Calculated properties

## CaSn2P2 [P-3m1, trigonal]
DFT (r2SCAN) results
ρ_calc: 4.28 g/cc
decomposition energy (negative if stable): 16 meV/atom
E_coh per atom: 3.65 eV atom⁻¹
total DOS at the Fermi energy: 0.028 per eV per atom

## PrMg2PdSi [I4/mmm]
DFT (r2SCAN) results
remark: 4f moments left out
largest atomic magnetic moment: 0.10 μ_B
μ_0M_s: 0.03 T
abs(P(EF)): 11 %
ferromagnetic stabilization energy relative to the lowest competing magnetic order: 8.6 meV per magnetic atom

## Ba25Sr24Zn26 [P2/m, monoclinic], no spin
DFT (r2SCAN) results
formation energy per atom: -0.1 eV atom⁻¹

## GdRu [Pm-3m, cubic]
DFT (r2SCAN) results
shear modulus: 45 GPa
Young's modulus of elasticity: 119 GPa

## NaMnFeH7 [R3m, rhombohedral]
DFT (PBE) results
cell volume per atom: 9 Å3/atom

## MoRu2H3 [P3m1, trigonal]
DFT (r2SCAN) results
ρ_calc: 10.28 g/cc
E_coh per atom: 4.15 eV atom⁻¹
total DOS at the Fermi energy: 0.48 per eV per atom

## In3GaS4 [Cm, monoclinic]
DFT (r2SCAN) results
formation energy per atom: -0.7 eV atom⁻¹

## CuScW2O8 [P-1, triclinic]
a learned potential, quasi-harmonic to first order, on a structure that the potential relaxed and DFT didn't results
average linear thermal expansion coefficient at 300 K (machine-learning potential): 2.3 ×10⁻⁶ K⁻¹
average coefficient of linear thermal expansion between 300 and 1000 K from a machine-learned interatomic potential: 3.3 ×10⁻⁶ K⁻¹
average Grüneisen parameter at 300 K from a machine-learning potential: 0.29
thermal pressure coefficient at 300 K from a machine-learning potential: 0.75 MPa/K

## SrCaCu4O4 [I-4m2, tetragonal], no spin
DFT (r2SCAN) results
ρ_calc: 5.34 g/cc
E_coh per atom: 4.61 eV atom⁻¹

## Th2MnSi3 [P6/mmm, hexagonal]
DFT (r2SCAN) results
formation energy per atom: -0.7 eV atom⁻¹

## Ba(OH)2 [Cc]
r2SCAN+rVV10 results
calculated band-gap energy: 5.2 eV

## CaFe11O16 [Cm, monoclinic]
r2SCAN+U results
magnetization M: 0.0 μB per atom

## Pa2USi [I4/mcm, tetragonal]
DFT (r2SCAN) results
formation energy per atom: -0.3 eV atom⁻¹

## OsB [I4/mmm, tetragonal]
DFT (r2SCAN) results
formation energy per atom: 0.5 eV atom⁻¹

## LuY2O3Cl3 [Pmmn]
hybrid DFT (HSE06) results
calculated band-gap energy: 6.0 eV

## Cs2NaI [Fm-3m]
hybrid DFT (HSE06) results
calculated band-gap energy: 1.1 eV

## HfCo3Be2 [P6/mmm]
DFT (PBE) results
ρ_calc: 9.15 g/cc
decomposition energy (negative if stable): 1 meV/atom
E_coh per atom: 5.15 eV atom⁻¹
total DOS at the Fermi energy: 0.99 per eV per atom

## HgAu2S2 [C2/c]
hybrid DFT (HSE06) results
calculated band-gap energy: 2.7 eV

## LiSrAs [P-6m2, hexagonal]
DFT (r2SCAN) results
cell volume per atom: 24 Å3/atom
lab value: LiSrAs (Pnma): volume = 23.13 Å³/atom (295 K, diffraction)

## Li9Sn [I41/a, tetragonal]
DFT (r2SCAN) results
cell volume per atom: 19 Å3/atom

## HfGa [Cmcm, orthorhombic]
DFT (r2SCAN) results
magnetization M: 0.0 μB per atom

## Sr2FeCrO6 [Fm-3m, cubic]
DFT (r2SCAN) results
formation energy per atom: -2.4 eV atom⁻¹

## ZnNi2F9 [P1]
r2SCAN+U results
formation energy per atom: -1.9 eV atom⁻¹

## Mo2S2ICl [Imm2]
HSE06+D3 results
calculated band-gap energy: 1.9 eV

## Rb2AgCoCl6 [Fm-3m]
r2SCAN+rVV10 results
formation energy per atom: -1.5 eV atom⁻¹

## BeAlCrO4 [Pnma, orthorhombic]
r2SCAN+U results
formation energy per atom: -2.9 eV atom⁻¹

## LiFeCr2O8 [P-4, tetragonal]
r2SCAN+U results
magnetization M: 0.0 μB per atom

## KAuSb [Cmcm, orthorhombic]
the learned potential PET-MAD, at its own relaxed structure and not DFT's results
volume after relaxation with a machine learning potential: 34.48 Å3/atom
formation energy from a machine learning potential at its own optimized geometries: -0.453 eV atom⁻¹
ΔE_MLIP vs. competing phases (all phases MLIP-relaxed): 37 meV/atom

## Cs2Ag2CrSe4 [Ibam, orthorhombic]
r2SCAN+rVV10 results
cell volume per atom: 29 Å3/atom

## RbSr2Br4Cl [I4/mcm, tetragonal]
r2SCAN+rVV10 results
magnetization M: 0.0 μB per atom

## N2S3O·H2O [P1, triclinic]
r2SCAN+D4 results
cell volume per atom: 14 Å3/atom

## LiIrSi [Fdd2, orthorhombic]
DFT (r2SCAN) results
magnetization M: 0.0 μB per atom